When Li2Zn3Te4 (P-43m) (-0.8% biaxial strain in the (111) plane) is calculated with PBE0@PBE, the calculated direct gap Eg,dir is 3.003 eV. When β-tin monosulfide (Cmcm) is calculated with PBE0@PBE (remark: doubtful), the calculated direct gap Eg,dir is 1.964 eV. Experimentally, SnS (α, orthorhombic) has a smallest direct gap of 1.3 eV. We ran HSE06@PBE on gamma-dicalcium silicate (biaxially strained by -4.5% in the (001) plane) and found that its calculated direct gap Eg,dir is 6.293 eV. When ordered AgCl0.5I0.5 (P4mm) is calculated with LDA+U, the calculated direct gap Eg,dir is 1.106 eV. When a sheet of MoSe2 (on the lattice of MoS2) is calculated with PBE0@PBE, the calculated direct gap Eg,dir is 3.289 eV. We ran GW (G0W0 from PBE) on ordered RbCaAs0.5Sb0.5 (P4mm) and found that its calculated direct gap Eg,dir is 2.312 eV. We ran HSE06@PBE on silica (SiO2) (Cc) (shear strain of +3.6% between the [100] and [010] directions) and found that its calculated direct gap Eg,dir is 7.431 eV. Measurements on unstrained SiO2 (P42/mnm) find an optical gap of 8.75 eV (single crystal, 290 K, optical absorption threshold). We ran GW (G0W0 from PBE) on ferroelectric lithium niobate (R3c) and found that its calculated direct gap Eg,dir is 5.075 eV. As measured, it has a smallest direct gap of 4.0 eV (single crystal, 298 K, direct transition).